Computed values

According to PBEsol, stannite-type Cu2HgGeS4 (+2.25% [001]/[110] shear strain) (remark: without LO-TO splitting) has a highest zone-center phonon frequency of 368 cm-1. At the r2SCAN level, Sr4SeTe3 (space group Cmmm) (remark: without LO-TO splitting) shows a highest zone-center phonon frequency of 159 cm-1. At the r2SCAN level, Ti2MoRu (space group P4/mmm) (remark: without LO-TO splitting) shows a highest zone-center phonon frequency of 329 cm-1. According to PET-OMAD-S (machine-learned potential), PbPtWO6 (space group P312) (remark: without LO-TO splitting) has a highest zone-center phonon frequency of 753 cm-1. At the MACE-MPA-0 (machine-learned potential) level, ordered In0.4Al0.6P (space group R-3m) (remark: without LO-TO splitting) shows a highest zone-center phonon frequency of 269 cm-1. At the PET-MAD-S 1.6 (machine-learned potential) level, Ti2MoAlN2 (space group Imm2) (at a pressure of 4 GPa) (remark: without LO-TO splitting) shows a highest zone-center phonon frequency of 701 cm-1. According to SevenNet-0 (machine-learned potential), CaScCu2Pb2 (space group P-3m1) (ε_biax = +1.5% in the (0001) plane, all other strains zero) (remark: without LO-TO splitting) has a highest zone-center phonon frequency of 157 cm-1. At the PET-OMat-S (machine-learned potential) level, LaCu3Ge (space group Cm) (remark: without LO-TO splitting) shows a highest zone-center phonon frequency of 218 cm-1. At the r2SCAN level, PbCd3Se3Te (space group Pmm2) (ε_biax = +3% in the (010) plane, all other strains zero) (remark: without LO-TO splitting) shows a highest zone-center phonon frequency of 161 cm-1. At the PBEsol level, V3ZnCu (space group I4mm) (remark: without LO-TO splitting) shows a highest zone-center phonon frequency of 300 cm-1. At the r2SCAN level, In2GaAl3P6 (space group P31m) (remark: without LO-TO splitting) shows a highest zone-center phonon frequency of 417 cm-1. At the PBEsol level, ordered Cd0.75Zn0.25S0.5Te0.5 (space group P3m1) (at a pressure of 6 GPa) (remark: without LO-TO splitting) shows a highest zone-center phonon frequency of 340 cm-1. According to HSE06+D3, HfPtS4 (space group P-3m1) (+2% biaxial strain in the (0001) plane) (remark: without LO-TO splitting) has a highest zone-center phonon frequency of 346 cm-1. According to r2SCAN, double perovskite Ba2ScNbO6 (space group Fm-3m) (remark: without LO-TO splitting) has a highest zone-center phonon frequency of 795 cm-1. At the PET-OMAD-S (machine-learned potential) level, yttrium diboride (space group I4/mmm) (remark: without LO-TO splitting) shows a highest zone-center phonon frequency of 1113 cm-1. At the LDA level, ordered TlGaS1.5Te0.5 (space group P3m1) (at a pressure of 2 GPa) (remark: without LO-TO splitting) shows a highest zone-center phonon frequency of 289 cm-1. According to CHGNet 0.3.0 (machine-learned potential), MnGaF6 (space group R-3) (remark: without LO-TO splitting) has a highest zone-center phonon frequency of 522 cm-1. According to r2SCAN, LaOBr (space group P4/nmm) (remark: without LO-TO splitting) has a highest zone-center phonon frequency of 455 cm-1. According to SevenNet-l3i5 (machine-learned potential), KCsO (space group P4/nmm) (remark: without LO-TO splitting) has a highest zone-center phonon frequency of 325 cm-1. According to PET-OMat-S (machine-learned potential), ordered Ba2NCl0.5I0.5 (space group R-3m) (remark: without LO-TO splitting) has a highest zone-center phonon frequency of 365 cm-1. According to r2SCAN, In6PAs5 (space group C222) (remark: without LO-TO splitting) has a highest zone-center phonon frequency of 305 cm-1. According to PBEsol, chalcopyrite zinc germanium dinitride (-1% (001) biaxial strain) (remark: without LO-TO splitting) has a highest zone-center phonon frequency of 753 cm-1. In experiments on unstrained ZnGeN2 (Pna21), the highest zone-centre phonon is 785.9 cm⁻¹ (single crystal, polarized micro-Raman). At the PBEsol level, Mg4ClF7 (space group Pm) (remark: without LO-TO splitting) shows a highest zone-center phonon frequency of 521 cm-1. At the PBEsol level, La2Zr2O5Te2 (space group I4/mmm) (remark: without LO-TO splitting) shows a highest zone-center phonon frequency of 800 cm-1. At the PET-OMat-S (machine-learned potential) level, TaZnAl2 (space group I-4m2) (remark: without LO-TO splitting) shows a highest zone-center phonon frequency of 356 cm-1. According to r2SCAN, magnesium orthovanadate (space group Cmce) (+0.5% (001) biaxial strain) (remark: without LO-TO splitting) has a highest zone-center phonon frequency of 922 cm-1. According to PBEsol, WAl (space group Fd-3m) (remark: without LO-TO splitting) has a highest zone-center phonon frequency of 353 cm-1. At the PBEsol level, VPt (space group P4/mmm) (remark: without LO-TO splitting) shows a highest zone-center phonon frequency of 229 cm-1. At the PBEsol level, ordered Hg0.2Zn0.8S0.8Se0.2 (space group Imm2) (remark: without LO-TO splitting) shows a highest zone-center phonon frequency of 315 cm-1. According to LDA, Ca6Se3S2 (space group C2/m) (remark: without LO-TO splitting) has a highest zone-center phonon frequency of 265 cm-1. At the PET-OMAD-S (machine-learned potential) level, Ti2Ta4N3 (space group Cm) (remark: without LO-TO splitting) shows a highest zone-center phonon frequency of 633 cm-1. At the PBEsol level, BaGeS2 (space group Pm) (remark: without LO-TO splitting) shows a highest zone-center phonon frequency of 344 cm-1.